Computed values

Within HSE06, the (100) surface of Na4GaI5 (C2/m) (19.7 Å film) is found to have a computed direct band gap of 3.685 eV. MgHN(110) surface (Ama2, #40) (t_film = 7.0 Å) was studied in HSE06, where its computed direct band gap equals 3.323 eV. Within r2SCAN+D3(BJ), ordered ZnS0.25Se0.5Te0.25(11-20) surface (R3m, #160) (t_film = 8.0 Å) is found to have a computed direct band gap of 2.380 eV. Within HSE06, the (11-20) surface of SrAuP (P-6m2) (4.3 Å film) is found to have a computed direct band gap of 1.237 eV. MgHg4STe4 (Imm2) was studied in HSE06, where its computed direct band gap equals 0.300 eV. BaCaCdAsBi (Cmc21, #36) was studied in HSE06, where its computed direct band gap equals 0.813 eV. LaTaN2O(010) surface (Pmc21, #26) (t_film = 11.3 Å) was studied in r2SCAN, where its computed direct band gap equals 2.083 eV. As measured, bulk LaTaN2O (alloy, Imma) has a band gap of 2.0 eV (optical measurement). Within HSE06, the (001) surface plane of rubidium cadmium oxide (Rb2CdO2) (Pbcn, #60) (t_film = 9.4 Å) is found to have a computed direct band gap of 2.436 eV. Within HSE12, the (100) surface of tetragonal BaO2 (I4/mmm) (3.8 Å film) is found to have a computed direct band gap of 4.343 eV. A (11-20) surface slab of strontium bismuth oxide (SrBiO3) (roughly 12 angstroms thick, using the ordered phase's crystallographic axes) was studied in r2SCAN, where its computed direct band gap equals 1.697 eV. Cs2Y2S3Te (P3m1) was studied in HISS+SOC, where its computed direct band gap equals 2.511 eV. Within r2SCAN+rVV10, LaOH(110) surface (F-43m, #216) (t_film = 7.9 Å) is found to have a computed direct band gap of 3.723 eV. AuAsTe4(010) surface (C2/m, #12) (t_film = 6.3 Å) was studied in HSE12s, where its computed direct band gap equals 0.220 eV. BiO2 (C2/c) was studied in vdW-DF2, where its computed direct band gap equals 1.448 eV. Measurements on BiO2 (C2/c) find an optical gap of 2.0 eV (monoclinic, powder, UV-Vis diffuse reflectance). Within HISS, a sheet of In2TeSe (Cm) (1 layer) is found to have a computed direct band gap of 2.745 eV and a hole effective mass mh* harmonically averaged over directions of 0.655 m0. Within LDA, the (001) surface of KAl2NbO6 (C2/c) (11.3 Å film) is found to have a computed direct band gap of 2.269 eV.